Computed values

NaBaP (P-62m)
functional: DFT-HSE06
volume: 28.3 Å³/atom
expt.: volume = 28.37 Å³/atom (diffraction)